Simulation summary

Calculations on LuCr2Si2 [I4/mmm, tetragonal] with DFT (r2SCAN) (remark: without LO-TO splitting) yield a highest optical phonon frequency at Γ of 437 cm^-1.
With DFT-PBEsol, we obtain for TiNb2Ga [P4/mmm, tetragonal] (remark: without LO-TO splitting) a highest optical phonon frequency at Γ of 287 cm^-1.
Calculations on In2BiSbSe4 [P2/m, monoclinic] (under biaxial strain of +1.6% in the (001) plane) with DFT-PBEsol (remark: without LO-TO splitting) yield a highest optical phonon frequency at Γ of 134 cm^-1.
Calculations on PbBe3TeSSe2 [Cm, monoclinic] with DFT-PBEsol (remark: without LO-TO splitting) yield a highest optical phonon frequency at Γ of 495 cm^-1.
With GFN1-xTB (tight binding), we obtain for GaAl4SbAs4 [Imm2, orthorhombic] (pressurized to 6 GPa) (remark: without LO-TO splitting) a highest optical phonon frequency at Γ of 412 cm^-1.
With hybrid DFT (HSE06), we obtain for Rb2CdF6 [Fm-3m, cubic] (remark: doubtful: the run may have ended in a false, metastable or unconverged electronic or spin state; without LO-TO splitting) a highest optical phonon frequency at Γ of 471 cm^-1.
With DFT-PBEsol, we obtain for β-Sn [I4_1/amd, tetragonal] (uniaxial [100] strain of -1.2%) (remark: without LO-TO splitting) a highest optical phonon frequency at Γ of 133 cm^-1. Measurements on unstrained Sn (beta-Sn, body-centred tetragonal, I41/amd) find a highest zone-centre phonon of 125.1 cm⁻¹ (300 K, Raman scattering).
With DFT-PBEsol, we obtain for Sr6Bi3IBr2 [C2/m, monoclinic] (remark: without LO-TO splitting) a highest optical phonon frequency at Γ of 133 cm^-1.